r²SCAN predicts that NiAs-type NbS (+3% isotropic strain within the (10-10) plane) has a volume of 16.1 Å³ per atom. In the lab, unstrained NbS (P63/mmc) shows a volume of 15.42 Å³/atom (diffraction).
r²SCAN predicts that Al6PAs5 in P3m1, trigonal has a density of 3.492 g/cm³, a mean distance to the nearest neighbour of 2.434 Å, a lattice constant a of 3.982 Å, a lattice constant c of 19.65 Å and a mean distance from the Al site to its 4 nearest neighbours of 2.445 Å.
r²SCAN predicts that Lu2BiAsO8 in C2 has a static dielectric constant of 17.9.
HSE predicts that ordered BaTeSe0.5S0.5 in P1, triclinic (-2.4% isotropic strain within the (001) plane) (remark: doubtful) has an energy relative to the unstrained cell of 7.795 meV/atom.